| Compound | Symmetry | Case | Method | Remark | ω_max(Γ) [cm⁻¹] | measured |
|---|---|---|---|---|---|---|
| Ba2CdZnO2S2 | P3m1 | - | rVV10 | without LO-TO splitting | 553 | - |
| Cu4P2O9 | Pnma | on the lattice of Ni4P2O9 | MACE-MPA-0 (machine-learned potential) | without LO-TO splitting | 1027 | - |
| Y4C3 | I-43d | - | PET-OMat-S (machine-learned potential) | without LO-TO splitting | 484 | - |
| Sr2Te3 (strontium telluride) | P-1 | - | HISS | without LO-TO splitting | 130 | - |
| CaAu4Sb2 | R-3m | - | PET-MAD-S 1.6 (machine-learned potential) | without LO-TO splitting | 168 | - |
| Nb-Mn-Ga compound NbMnGa | P63/mmc | - | MACE-MPA-0 (machine-learned potential) | without LO-TO splitting | 225 | - |
| Ag-Cu-Ni-Sn compound Ag4CuNiSn2 | Pm | - | PET-OMat-S (machine-learned potential) | without LO-TO splitting | 179 | - |
| CdMg3S3Te | R3m | - | DFT (PBEsol) | without LO-TO splitting | 321 | - |
| marcasite FeTe2 | Pnnm | - | WC | without LO-TO splitting | 269 | - |
| Cs2KHS2O8 | C2/m | - | MACE-MPA-0 (machine-learned potential) | without LO-TO splitting | 1538 | - |
| Cu6MgGe (copper magnesium germanide) | P4/mmm | - | DFT (PBEsol) | without LO-TO splitting | 307 | - |
| CuBiSeTe | R-3m | - | PET-OMat-S+D3(BJ) (machine-learned potential) | without LO-TO splitting | 171 | - |
| C10H4Br2N4S4 | P21/c | - | PET-OMat-S+D3(BJ) (machine-learned potential) | doubtful: it relaxed to a cell whose proportions differ from the given one's by over 8%; without LO-TO splitting | 3164 | - |
| KAgC2N2 | R-3m | - | DFT (PBEsol) | without LO-TO splitting | 2192 | KAgC2N2 (P-31c): highest zone-centre phonon = 2159 cm⁻¹ (single crystal, 295 K, Raman) |
| Pd9Pb2Ge (palladium lead germanide) | P-3m1 | - | PET-OMat-S (machine-learned potential) | without LO-TO splitting | 187 | - |
| Sr2ZrTiO6 (strontium zirconium titanium oxide) | C2/m | - | DFT (PBEsol) | without LO-TO splitting | 805 | - |